First-principles data

DFT-PBEsol predicts that Cs₄SnTeS₃ (No. 160) has a volume of 40.0 Å³ per atom.
DFT-PBEsol gives Zr₂N₂O (No. 139) a volume of 17.6 Å³ per atom.
PET-OMat-S (machine-learned potential) predicts that Pt₂RuNiSi₄ (No. 6) (at 12 GPa) has a volume of 13.4 Å³ per atom.
DFT-PBEsol predicts that Cd₄CuGaO₆ (No. 10) has a volume of 12.1 Å³ per atom.
PW91 predicts that IrCo₃GeSi₃ (No. 146) has a volume of 12.1 Å³ per atom.
rev-vdW-DF2 gives Cu₃GeO₄ (No. 8) a volume of 11.2 Å³ per atom.
DFT-PBEsol gives Sr₂SnTiO₆ (No. 25) a volume of 12.7 Å³ per atom.
DFT-PBE predicts that CuGaW2O8 (P2) (-1% uniaxial strain along [100]) has a volume of 11.1 Å³ per atom.
MEAM (force field) predicts that CoCu (No. 25) (+1.5% biaxial strain in the (001) plane) has a volume of 11.8 Å³ per atom.
r2SCAN+D3(BJ) gives Cd₂SnZnO₄ (No. 6) (-2.4% biaxial strain in the (001) plane) a volume of 14.5 Å³ per atom.
DFT-r2SCAN predicts that tin (No. 221) has a volume of 28.6 Å³ per atom. As measured, Sn (I41/amd) has a volume of 27.05 Å³/atom (diffraction).
GFN1-xTB (tight binding) gives CoNiSi2 (P4/mmm) (-1.2% biaxial strain in the (100) plane) a volume of 11.7 Å³ per atom.